We ran MACE-MPA-0 (machine-learned potential) on rhombohedral VHfCN (R3m, #160) and found that its single-crystal elastic constant C44 is 127.5 GPa, its isotropic Poisson ratio (VRH) is 0.270, its aggregate compressional wave velocity V_P is 6.479 km s⁻¹, its transverse sound velocity v_t of the polycrystalline aggregate is 3.637 km s⁻¹ and its Debye temperature from elastic constants is 549.5 K.
When Cd (Fm-3m) is calculated with PBE, the density of states N(E) averaged over approximately E_F ± 0.2 eV is 0.384 states/eV per atom, the single-crystal elastic constant C11 is 63.61 GPa, the single-crystal elastic constant C12 is 33.20 GPa and the single-crystal elastic constant C44 is -3.05 GPa.
We ran LDA on tetragonal WO3 (tungstia) (P-42_1m, #113) (remark: doubtful: it includes the strain energy of another functional's geometry) and found that its energy relative to the P4/ncc phase is 2.96 meV atom⁻¹.
When a sheet of BSb (boron antimonide) is calculated with r2SCAN, the ionization potential is 4.66 eV.
When CuScO2 (phase not stated) at ambient pressure is measured, the optical gap is 3.3 eV. We ran PBE on tetragonal CuScO2 (copper scandium oxide) (P4/mmm, #123) (at 12 gigapascals) and found that its calculated bandgap energy is 0.00 eV.
When tetragonal BaCaHf2O6 (P4/mmm, #123) is calculated with LDA, the calculated minimum vertical band gap is 3.777 eV.
We ran HSEsol on a sheet of Bi2Se2Te and found that its electron affinity χ is 4.77 eV.
When InGa3Se2S2 (P3m1) is calculated with PBE+D3(BJ) (remark: without LO-TO splitting), the highest phonon wavenumber at q = 0 (without LO–TO splitting) is 317 1/cm.
When Li4CaN2 (I41/amd) is calculated with PBE, the hole eff. mass (directional harmonic avg.) is 3.191 m_e.
When rhombohedral ordered Sn0.125Si0.875C (R3m, #160) is calculated with TPSS (remark: doubtful: the gap is so narrow that the bands may be inverted), the conduction-band effective mass is 0.43 m_e.
When orthorhombic CaZrAs2Si2 (Imm2, #44) is calculated with PET-OMat-S (machine-learned potential), the formation enthalpy is -0.31 eV atom⁻¹.
When tetragonal Pb6SnSe7 (I4/mmm, #139) is calculated with GFN1-xTB (tight binding), the single-crystal elastic constant C44 is 14.30 GPa, the isotropic Poisson ratio (VRH) is 0.299, the aggregate compressional wave velocity V_P is 4.178 km s⁻¹, the transverse sound velocity v_t of the polycrystalline aggregate is 2.235 km s⁻¹ and the Debye temperature from elastic constants is 252.7 K.
We ran PBEsol on trigonal NbZr2O6 (P-3m1, #164) and found that its density of states N(E) averaged over approximately E_F ± 0.2 eV is 0.647 states/eV per atom.
When orthorhombic Hf6ZrTaN8 (Fmm2, #42) ((100) in-plane biaxial strain of +1%) is calculated with PBEsol, the calculated bandgap energy is 0.00 eV.
We ran MACE-MPA-0 (machine-learned potential) on monoclinic In2GaAlO6 (Cm, #8) and found that its lowest q = 0 optical phonon frequency ν_opt (minus sign if imaginary) is 32.71 1/cm.
We ran PBEsol on tetragonal Ca2MnCoO6 (P4/mmm, #123) and found that its net magnetization is 0.47 μB per atom.
We ran CHGNet 0.3.0 (machine-learned potential) on cubic ordered InAs0.75P0.25 (P-43m, #215) (+0.75% uniaxial deformation along [001]) and found that its elastic strain energy is -0.025 meV atom⁻¹ and its uniaxial stress σ (positive in tension) is -0.017 GPa.
In the lab, InN (P63mc) shows a band gap of 0.7 eV (wurtzite, 298 K, approximate). We ran PBE0 on InN (indium mononitride) and found that its calculated minimum vertical band gap is 1.189 eV.
When hexagonal Zr6FeTe2 (P-62m, #189) is calculated with RPBE, the formation enthalpy is -0.51 eV atom⁻¹.
We ran PBE on Ge3ZrSn2O9 (P-3m1) and found that its conduction-band effective mass is 0.49 m_e.
When tetragonal LaZnSbO (P4/nmm, #129) is calculated with SevenNet-0+D3(BJ) (machine-learned potential), the volume is 20.8 Å³/atom.
When Ti7NiSi8 (Cm) (+1.6% biaxial strain in the (100) plane, other dimensions held) is calculated with PBEsol, the density of states N(E) averaged over approximately E_F ± 0.4 eV is 0.535 states/eV per atom, the elastic strain energy is 7.243 meV atom⁻¹ and the average of the two in-plane principal stresses (tension taken as positive) is 5.139 GPa.
When tetragonal PtCu (P4/mmm, #123) is calculated with PBEsol, the density of states N(E) averaged over approximately E_F ± 0.2 eV is 0.897 states/eV per atom and the average electron speed at the Fermi level is 3.991 10⁵ m/s.
We ran PBEsol on RuCoSi2 (P4/mmm) (at 12 GPa) and found that its volume is 10.9 Å³/atom.
When orthorhombic MgAg2 (Immm, #71) is calculated with EAM (force field) (remark: doubtful: it relaxed to a cell whose proportions differ from the given one's by over 8%; without LO-TO splitting), the highest phonon wavenumber at q = 0 (without LO–TO splitting) is 264 1/cm.
When BiSbO4 (C2/c) is measured, the volume is 12.86 Å³/atom (293 K, diffraction). We ran rev-vdW-DF2 on orthorhombic BiSbO4 (bismuth antimonate) (Cmmm, #65) and found that its volume is 14.6 Å³/atom.
When a sheet of ordered GaSe0.75S0.25 is calculated with r2SCAN, the calculated minimum vertical band gap is 2.573 eV.
When orthorhombic NiGe (Pnma) is calculated with PET-OMat-S (machine-learned potential), the K_0 is 133 GPa.
When PbTe (Fm-3m) is measured, the bulk modulus is 41.1 GPa (NaCl type, single crystal, 298 K, ultrasonic). When altaite (lead monotelluride) is calculated with rVV10, the K_0 is 40 GPa.
We ran PBEsol on Li3Ag2F5 (Immm) (+1.6% biaxial strain in the (001) plane) and found that its conduction-band effective mass is 0.89 m_e.
We ran LAK on tetragonal VTaO4 (I-4m2, #119) ((110) in-plane biaxial strain of -2%) and found that its volume is 12.2 Å³/atom.
We ran PBE+D3(BJ) on trigonal AlB5N4P2 (P3m1, #156) and found that its formation enthalpy is -0.24 eV atom⁻¹.